{"compound": "InVO4", "space_group": "I41/a", "method": "hybrid DFT (HSE06)", "volume [Å³ per atom]": 10.9, "experiment": "InVO4 (Cmcm): volume 13.53 Å³/atom (diffraction)"}
{"compound": "CuSr2LiAs2", "space_group": "P-6m2", "method": "DFT-PBEsol", "volume [Å³ per atom]": 22.3}
{"compound": "Ti2Rh2Co3Ni", "space_group": "Fmmm", "method": "DFT-PBEsol", "volume [Å³ per atom]": 12.0}
{"compound": "SiSH2", "space_group": "Cm", "method": "r²SCAN+rVV10", "volume [Å³ per atom]": 17.7}
{"compound": "mercury selenide", "space_group": "Pnma", "method": "rVV10", "volume [Å³ per atom]": 28.9, "experiment": "HgSe (F-43m): volume 28.07 Å³/atom (diffraction)"}
{"compound": "ordered SrCdSi0.5Ge0.5", "space_group": "P4mm", "method": "WC", "volume [Å³ per atom]": 25.2}
{"compound": "ordered Mg0.5Cd0.5PtIn", "space_group": "P-4m2", "system": "biaxially strained by +2% in the (001) plane", "method": "hybrid DFT (HSE06)", "volume [Å³ per atom]": 21.8}
{"compound": "La2Ag5PtAl4", "space_group": "Cmmm", "method": "DFT (r2SCAN)", "volume [Å³ per atom]": 20.0}
{"compound": "ZnLiAsO4", "space_group": "I-4", "method": "DFT-PBEsol", "volume [Å³ per atom]": 12.8}
{"compound": "CoHf2", "space_group": "I4/mcm", "method": "SCAN+rVV10", "volume [Å³ per atom]": 17.2}
{"compound": "ordered Mg0.5Hg0.5ThN2", "space_group": "Pmm2", "method": "MACE-MPA-0 (machine-learned potential)", "volume [Å³ per atom]": 16.7}
{"compound": "Rh2SnPb3", "space_group": "Pn-3m", "method": "MACE-MPA-0 (machine-learned potential)", "volume [Å³ per atom]": 24.3}
{"compound": "AuCoSr2P2", "space_group": "P-6m2", "method": "DFT-PBEsol", "volume [Å³ per atom]": 21.0}
{"compound": "thortveitite (scandium disilicate)", "space_group": "C2/m", "system": "ε_[001] = +1%, uniaxial", "method": "optB86b-vdW", "volume [Å³ per atom]": 11.7, "experiment": "unstrained Sc2Si2O7 (C2/m): volume 11.47 Å³/atom (diffraction)"}
{"compound": "Mo3SSe4Te", "space_group": "Cm", "system": "biaxially strained by -1.2% in the (100) plane", "method": "r²SCAN+D3(BJ)", "volume [Å³ per atom]": 20.7}
{"compound": "Cu3SrS3O", "space_group": "Pm", "method": "DFT (r2SCAN)", "volume [Å³ per atom]": 19.5}
{"compound": "ordered WSe0.5S0.5Te", "space_group": "P1", "method": "HSE06+D3(BJ)", "volume [Å³ per atom]": 21.0}
{"compound": "Au4Sc2HgAgSi4", "space_group": "Imm2", "method": "PET-MAD-S 1.6 (machine-learned potential)", "volume [Å³ per atom]": 17.9}
{"compound": "copper metavanadate", "space_group": "P-1", "method": "hybrid DFT (HSE06)", "volume [Å³ per atom]": 13.1}
{"compound": "MgKP", "space_group": "P4/nmm", "method": "DFT (LDA)", "volume [Å³ per atom]": 23.6}
{"compound": "Co2WTa3", "space_group": "Fmm2", "system": "biaxially strained by +0.75% in the (001) plane", "method": "r²SCAN+rVV10", "volume [Å³ per atom]": 14.9}
{"compound": "In4GaN5", "space_group": "C2/m", "method": "HISS", "volume [Å³ per atom]": 11.6}
{"compound": "InAl3P4", "space_group": "I-42m", "method": "mBEEF", "volume [Å³ per atom]": 21.6}
{"compound": "TiSi2C3", "space_group": "P3m1", "system": "under 10 GPa pressure", "method": "DFT (r2SCAN)", "volume [Å³ per atom]": 10.7}
{"compound": "Ag2O3", "space_group": "Fdd2", "method": "DFT (r2SCAN)", "volume [Å³ per atom]": 12.5, "experiment": "volume 12.36 Å³/atom (diffraction)"}
{"compound": "AgLaMg4", "space_group": "P4/mmm", "method": "MACE-MPA-0 (machine-learned potential)", "volume [Å³ per atom]": 24.2}
{"compound": "CdHgMn2Te4", "space_group": "P3m1", "method": "PET-OMat-S (machine-learned potential)", "remark": "not the ground state", "volume [Å³ per atom]": 34.4}
{"compound": "Zn3SiGe2P6", "space_group": "C2", "method": "r²SCANh", "volume [Å³ per atom]": 19.4}
{"compound": "Pt2IrTi", "space_group": "P4/mmm", "method": "DFT (LDA)", "volume [Å³ per atom]": 14.3}
{"compound": "Lu2AsBi", "space_group": "R-3m", "system": "biaxially strained by +1.2% in the (0001) plane", "method": "HISS", "volume [Å³ per atom]": 26.7}
{"compound": "InPdAgLa", "space_group": "R3m", "method": "DFT-PBEsol", "volume [Å³ per atom]": 22.5}
{"compound": "LuAlTa2O8", "space_group": "Cmmm", "method": "r²SCAN+rVV10", "volume [Å³ per atom]": 11.4}